Simulation summary

GeO4Zr [Cmmm], (010) facet, 10.0 Å slab / rigid-ion Morse (force field) / surface energy 2.19 J/m2
Au5Sn [R32], As substituting for Sn, 1 in 4 / PET-OMat-S (machine-learned potential) / energy of substitution 0.97 eV
AlInP2 [P3m1], v_{In}⁰ defect (site 1 of 2), periodic cell with 32 atoms / r²SCAN (remark: doubtful) / total spin magnetic moment of the cell 1.063 Bohr magnetons
MgIn [P4/mmm], (110) surface, 9.1 Å film / PBEsol / electron work function 4.00 eV
monoclinic O2Zr [P21/c], (010) facet, 10.4 Å slab / PBEsol / ionization energy 3.58 eV
rocksalt CNb [Fm-3m] / PET-MAD-S 1.6 (machine-learned potential) / VRH shear modulus G 104.5 GPa / polycrystalline Young's modulus (Hill) 269.5 GPa / elastic modulus C11 495.4 GPa / elastic modulus C12 72.00 GPa / elastic modulus C44 62.39 GPa [measured: shear modulus 188 GPa (B1, 300 K), Young's modulus 580 GPa, C11 620 GPa (rock salt, single crystal), C12 200 GPa (rock salt, single crystal), C44 150 GPa (rock salt, single crystal)]
Ge, (111) facet, 16.4 Å thick hydrogen-passivated film / PBEsol / CBM depth below vacuum 4.05 eV
GeHfO8SiTi [Pm] / PBEsol / mean bond length at the Ge site for 6-fold coordination 1.912 Å / mean bond length at the Ti site for 6-fold coordination 1.951 Å
Cu2WS2Se2 [Cmm2], sheet, 2 layers / HSE06 / computed VBM–CBM gap 1.96 eV
Nb2MoWS4Se4 [Pm] / rev-vdW-DF2 / E_f -0.94 eV/atom
HfN4Zr3 [Imm2] / PET-OMat-S (machine-learned potential) / V/N 12.0 Å3/atom
SrAl2Si2 [P-3m1], (11-20) surface, 8.4 Å film / PBEsol / surface energy 0.88 J/m2
CdS2Zn [P-4m2] / r²SCAN / computed widest DOS gap near the Fermi level EF 1.928 eV / computed E_LUMO − E_HOMO 1.928 eV
Ge6HfTa2 [C222] / PBEsol / N(E) within ~0.2 eV of EF 0.245 states/eV per atom
La2ScAlO6 [R-3] / PBEsol (remark: doubtful) / direction-averaged hole mass mh (harmonic mean) 0.993 m_0
2H-I2Pb [P-3m1] / r2SCAN+D3(BJ) / direction-averaged hole mass mh (harmonic mean) 1.006 m_0
InGa3Te4 [P3m1], Pb substituting for Ga (site 1 of 3), 1 in 12 / rev-vdW-DF2 (remark: doubtful: the moment doesn't fit the electron count, so bands are partly filled on this k-mesh) / total spin magnetic moment of the cell 0.762 Bohr magnetons / largest on-site spin moment 0.080 Bohr magnetons
Pb2SSe [R-3m], (11-20) facet, 6.5 Å slab / PBEsol / electron work function 4.43 eV
Al3GaIn2N6 [P3m1] / PBE+D3(BJ) / computed widest DOS gap near the Fermi level EF 0.912 eV / computed E_LUMO − E_HOMO 0.912 eV
SnTe3Zn [R3m] / MACE-MPA-0 (machine-learned potential) (remark: without LO-TO splitting) / ω_max(Γ) 131 cm⁻¹
2H-S2W, nanosheet, 4 monolayers / r2SCAN+D3(BJ) / CBM depth below vacuum 4.01 eV [measured: S2W (R3m): electron affinity 3.62 eV (film, 1 layer, inverse photoemission with UPS)]
As2In5P3 [R3m], (11-20) facet, 8.4 Å slab / rev-vdW-DF2 / computed direct band gap 1.059 eV [measured: As2In5P3 (alloy, F-43m): band gap 0.93 eV (film, 4 K, photoluminescence)]
GeO8Si3 [Cmmm], Ge_{Si}⁰ defect (site 1 of 2), 24-atom supercell, elemental reference states / r²SCAN (remark: doubtful) / E_f 3.40 eV
PdSe6Ta2, Cl_{Se} defect (site 3 of 3) in a sheet, with 5.56% chlorine / PBEsol / electron work function 4.92 eV
S8SnTiW2 [C2/m] / r²SCAN / ρ_calc 5.252 g/cc / nearest-neighbor distance averaged over all atoms 2.426 Å / lattice parameter along the a axis 11.80 Å / unit-cell parameter b 6.659 Å / length of lattice vector c 7.465 Å / conventional unit-cell parameter β 121.5 °
MoSi8W3 [P2/m], v_{W}⁰ defect (site 2 of 2), periodic cell with 24 atoms / PBE / N(E) within ~0.4 eV of EF 0.122 states/eV per atom
GeSe2SnTe2, nanosheet / PBE / N(E) within ~0.4 eV of EF 0.405 states/eV per atom
ε-NTa [P-62m], (10-10) facet, 16.5 Å slab / PBEsol / N(E) within ~0.2 eV of EF 0.236 states/eV per atom
NiS2Ti [Imm2], (010) facet, 5.6 Å slab / MACE-MPA-0 (machine-learned potential) / surface energy 1.56 J/m2
CdCl3K [Pnma] / PBE / E_f -1.51 eV/atom [measured: formation enthalpy -844.7 kJ/mol (298 K, quoted from Glushko's handbook)]
Al2N4NbO2Ta [P1], v_{N}⁰ defect (site 1 of 4), periodic cell with 30 atoms / PBE0 / computed E_LUMO − E_HOMO 1.851 eV / total spin magnetic moment of the cell 1 Bohr magnetons / largest on-site spin moment 0.159 Bohr magnetons
3R-MoSe2 [R3m] / r2SCAN+rVV10 / computed direct band gap 1.550 eV [measured: MoSe2 (P63/mmc): smallest direct gap 1.42 eV (bulk)]